compound; space group; case; functional; remark; result; measured
YSi2TaO8; I-4m2; -2% [100] uniaxial strain; GGA-PBE; -; "energy relative to the unstrained structure 5.230 meV per atom; σ_uniaxial (tensile > 0) -7.266 GPa"; -
In5GaP6; P-4m2; -; PET-MAD-S 1.6+D3(BJ) (machine-learned potential); -; "elastic stiffness coefficient c44 44.93 GPa; ν (Hill average) 0.292; empirical-model Hv 5.012 GPa; speed of sound (longitudinal, polycrystalline) 4.901 km/s; transverse wave speed cT in a polycrystalline solid 2.656 km/s; Debye temperature derived from elastic moduli 304.2 K"; -
HoBi; Fm-3m; -; GGA-PBEsol; not the ground state; cell volume per atom 30.7 A^3/atom; volume 30.20 Å³/atom (diffraction)
ordered Sn0.6Si0.4; Cm; -2% (001) biaxial strain; r²SCAN; -; cell volume per atom 27.8 A^3/atom; -
PbRuO3; Pm-3m; -; LDA; -; cell volume per atom 11.8 A^3/atom; -
Ni2ZnC; Fm-3m; -; GGA-PBEsol; -; "DOS near EF (about ±0.2 eV) 0.761 states/eV per atom; mean Fermi velocity ⟨vF⟩ 3.118 10⁵ m/s"; -
NbC; Fm-3m; on the lattice of VC; SevenNet-0 (machine-learned potential); -; "speed of sound (longitudinal, polycrystalline) 9.570 km/s; transverse wave speed cT in a polycrystalline solid 4.608 km/s; Debye temperature derived from elastic moduli 742.4 K"; unstrained NbC (NaCl type, Fm-3m): Debye temperature 761 K (calorimetric)
Ga6S7; P21/m; -; r²SCAN; -; enthalpy of formation -0.63 eV/atom; -
FeCoPdNi; Pmmm; +1.5% [010] uniaxial strain; GGA-PBE; -; "DOS near EF (about ±0.2 eV) 0.733 states/eV per atom; spin polarisation near the Fermi level -60.70 %; largest atomic spin magnetic moment 2.926 Bohr magnetons; energy relative to the unstrained structure 1.046 meV per atom; σ_uniaxial (tensile > 0) 1.914 GPa"; -
ordered W0.75Mo0.25S2; Pmm2; -; HSE06@PBE; -; calculated band gap 1.31 eV; W0.75Mo0.25S2 (alloy, P63/mmc): band gap 2.27 eV (1 layer, 300 K, scanning tunnelling spectroscopy)
TaSe2; -; sheet, +2.4% biaxial strain in its plane; GGA-PBE; -; calculated band gap 0.00 eV; -
cesium lead iodide; Pm-3m; -; PET-OMat-S (machine-learned potential); -; cell volume per atom 52.3 A^3/atom; CsPbI3 (Pnma): volume 44.51 Å³/atom (295 K, diffraction)
YSc; P-6m2; -; GGA-PBE; -; "DOS near EF (about ±0.2 eV) 1.900 states/eV per atom; mean Fermi velocity ⟨vF⟩ 2.603 10⁵ m/s"; -
nickel oxide; R-3m; -; PBE+U; -; cell volume per atom 9.5 A^3/atom; NiO (Fm-3m): volume 9.12 Å³/atom (diffraction)
Li3NbS4; P-43m; -; GGA-PBEsol; -; "unit-cell parameter a 6.011 angstrom; density 1.850 g/cm^3; mean nearest-neighbour distance 2.357 angstrom; min. S–1NN distance 2.265 angstrom; longest S–neighbour distance in the first coordination sphere 2.511 angstrom"; Li3NbS4 (rock salt): density 2.92 g/cm³ (powder, mechanochemically prepared, may contain amorphous phase, gas pycnometry)
Ag6GaSn; Pmm2; -; LDA; doubtful: it includes the strain energy of another functional's geometry; enthalpy of formation -0.03 eV/atom; -
Ti3PtSi4; Pm; -; SCAN; -; DOS near EF (about ±0.2 eV) 0.552 states/eV per atom; -
hexagonal close-packed zirconium; -; +1% [0001] uniaxial strain; r²SCAN; -; lowest optical phonon frequency at Γ (imaginary shown as negative) 87.94 cm^-1; -
ordered In0.2Ga0.8Sb; R3m; +2% (0001) biaxial strain; r²SCAN; -; cell volume per atom 31.0 A^3/atom; -
EuOs4Sb12; Im-3; -; r²SCAN; -; net spin moment 0.33 μB/atom; saturation moment per atom 0.353 μB (filled skutterudite, single crystal, printed per Eu)
zinc oxide; -; two-dimensional structure, biaxial strain ε∥ = +1.5%; HSE06@PBE; -; calculated band gap 2.41 eV; -
ordered Sn0.5Si0.5O2; Cmmm; -; GGA-PBE; -; "density 5.711 g/cm^3; mean nearest-neighbour distance 1.858 angstrom; unit-cell parameter a 6.331 angstrom; length of lattice vector b 6.503 angstrom; c lattice constant 2.978 angstrom; mean Si-site bond distance (CN = 6) 1.850 angstrom"; -
CdSn2O3; C2/m; under uniaxial strain of +2.4% in the [010] direction, other dimensions fixed; r²SCAN; -; "hole effective mass mh* harmonically averaged over directions 1.426 m₀; energy relative to the unstrained structure 5.182 meV per atom; σ_uniaxial (tensile > 0) 3.828 GPa"; -
AgTlS2; I-4m2; -; GGA-PBEsol; -; enthalpy of formation 0.08 eV/atom; -